DFT results

Task: estimate the r2SCAN result for alpha-cristobalite germania (+2.25% [100] uniaxial strain, lateral dimensions fixed) (remark: without LO-TO splitting).
Answer: top zone-centre optical mode 955 cm⁻¹
Experimentally, unstrained GeO2 (rutile-type, P42/mnm) has a highest zone-centre phonon of 873 cm⁻¹ (300 K, micro-Raman spectroscopy).

Task: estimate the PBEsol result for rhombohedral BaPt3 [R-3m] (-3% [11-20] uniaxial strain).
Answer: atomic volume 23.6 Å3/atom

Task: estimate the SevenNet-0 (machine-learned potential) result for trigonal RbScS2O8 [P-3m1].
Answer: ΔHf -2.09 eV per atom

Q: What does HSE06 give for triclinic Ba2CaB2Se4O2 [P-1]?
A: The computed energy band gap is 3.55 eV.

Q: What does optB88-vdW give for monoclinic ZnC4H4Se2S2 [C2] (remark: doubtful: it includes the strain energy of another functional's geometry)?
A: The ΔE_mix vs. C2 ZnC4H4S4 and C2 ZnC4H4Se4 is 2.055 meV per atom.

Task: estimate the r2SCAN result for tetragonal Cu2ZnGeTe4 [I-42m] (-4.5% [110] uniaxial strain, lateral dimensions fixed).
Answer: frequency of the lowest Γ-point optical mode (negative values denote imaginary frequencies) 50.75 cm⁻¹

Q: What does PBEsol+DMFT give for tetragonal Hf2ZrNi [P4/mmm]?
A: The largest local d moment surviving at long times in the paramagnet is 0.079 μB, the largest equal-time local magnetic moment of any d shell is 1.041 μB and the ratio of the quasiparticle effective mass to the band mass is 1.078.

Q: What does PBEsol give for EuGe2-type barium disilicide?
A: The atomic volume is 24.4 Å3/atom.
Experimentally, it has a volume of 25.20 Å³/atom (diffraction).

Q: What does r2SCAN+SOC give for trigonal Be2PbS3 [P-3m1]?
A: The atomic volume is 16.4 Å3/atom.

Q: What does OFR2 give for Zr2NbIn [P4/mmm]?
A: The atomic volume is 20.8 Å3/atom.

Q: What does SevenNet-l3i5 (machine-learned potential) give for monoclinic Mg2Cd4TeSSe4 [C2/m] ((001)-plane biaxial strain: -2.25%)?
A: The atomic volume is 22.7 Å3/atom.

Task: estimate the LDA result for SrLaAgSeTe2 [Cmcm].
Answer: computed smallest direct gap 1.283 eV

Task: estimate the HSEsol result for trigonal CsPbSb [P3m1].
Answer: computed energy band gap 0.70 eV

Task: estimate the HSEsol+SOC result for hexagonal Zr3ZnPtNiAl3 [P-6].
Answer: computed energy band gap 0.00 eV

Task: estimate the r2SCAN result for NaSr2O6I [Fm-3m].
Answer: ΔHf -1.98 eV per atom

Task: estimate the HISS result for Heusler HfAu2In (remark: without LO-TO splitting).
Answer: top zone-centre optical mode 129 cm⁻¹